DFT results

DFT-PBEsol gives tetragonal Ga1 Mn1 Sn1 (I4mm) (biaxial ε$_∥$ = +0.5%, (001) plane) a computed band gap of 0.00 eV.
DFT-HSE06 predicts that trigonal O8 Sn1 Sr1 V2 (P$\bar{3}$m1) has a computed band gap of 4.83 eV.
AM05 gives tetragonal Bi1 Se4 Ta1 (I4$_1$/a) a computed band gap of 0.48 eV.
DSH predicts that anatase TiO2 (I41/amd) has a computed band gap of 4.39 eV. In the lab, it shows a band gap of 3.2 eV (anatase).
DFT-HSE06 gives tetragonal Cu2 Nb1 Ti1 (P4/mmm) a computed band gap of 0.00 eV.
HISS predicts that cubic Cu3 N1 (Pm$\bar{3}$m) (biaxially strained by +2.25% in the (001) plane, cell otherwise fixed) has a computed band gap of 1.42 eV. Experiment gives unstrained Cu3 N1 (anti-ReO3, Pm-3m) an optical gap of 1.92 eV (UV-vis absorption).
LDA+SOC predicts that rhombohedral Ag2 I6 Te1 (R$\bar{3}$) has a computed band gap of 0.79 eV.
SOGGA11 gives trigonal Pt1 Y3 Zn2 (P$\bar{3}$m1) (lattice fixed to that of Sc$_3$PtZn$_2$) a computed band gap of 0.00 eV.
HISS gives monoclinic As2 Ga1 In2 P1 (Cm) a computed band gap of 1.24 eV.
RS-DDH gives Al2CO (P-4m2) (+2% biaxial strain in the (001) plane, other dimensions held) a computed band gap of 2.33 eV.
DFT-PBEsol predicts that monoclinic As2 Ge1 O8 Sr1 (C2/m) (lattice fixed to that of BaGeAs$_2$O$_8$) has a computed band gap of 2.77 eV.
DFT-HSE06 predicts that orthorhombic Ga1 Ru1 Ti1 (Imma) has a computed band gap of 0.00 eV.
DFT-HSE06 predicts that Mo4S2Se5Te (P3m1) (on the lattice of Ti4S2Se5Te) has a computed band gap of 0.00 eV.
DFT (LDA) predicts that hexagonal Ge2 Ta1 (P6$_4$22) (lattice fixed to that of TaSi$_2$) has a computed band gap of 0.00 eV. Experiment gives unstrained Ge2 Ta1 (C40, P6222) a band gap of 0 eV (a metal, no gap).
DFT-PBEsol gives tetragonal Cs1 H2 I4 K1 (I422) (lattice fixed to that of CsRbH$_2$I$_4$) a computed band gap of 3.69 eV.
DFT-r2SCAN predicts that Lu2CrO6 (I-42m) (+3% shear strain between [110] and [001]) has a computed band gap of 2.44 eV.
DFT (LDA) gives Ge (at a pressure of 1 GPa) a computed band gap of 0.34 eV.
rev-vdW-DF2 predicts that rhombohedral Pb1 Se2 Te3 Zn4 (R3m) (remark: doubtful: the result may owe much to the strain of another method's geometry) has a computed band gap of 0.44 eV.
SCAN0 gives ScTlSnBr6 (P312) (-1.5% uniaxial strain along [1-100]) a computed band gap of 4.45 eV.
DFT-HSE06 predicts that monoclinic Au1 Bi3 Ni1 (P2$_1$/m) (strained +2.25% in shear between [010] and [001]) has a computed band gap of 0.00 eV.
r2SCAN+D3(BJ) gives monoclinic Br3 Cl1 Ge2 Y4 (Cm) a computed band gap of 0.30 eV.
WC gives VIr (Pm-3m) a computed band gap of 0.00 eV.
DFT-HSE06 gives monoclinic Ni1 O4 W1 (P2/c) (biaxial ε$_∥$ = +1.5%, (100) plane) (remark: not the ground state) a computed band gap of 3.63 eV. When unstrained Ni1 O4 W1 (monoclinic wolframite, P2/c) is measured, the band gap is 3.0 eV (powder, 300 K, optical absorption).
DFT-HSE06 predicts that orthorhombic In1 K1 Se4 Ta1 Tl1 (I222) has a computed band gap of 2.51 eV.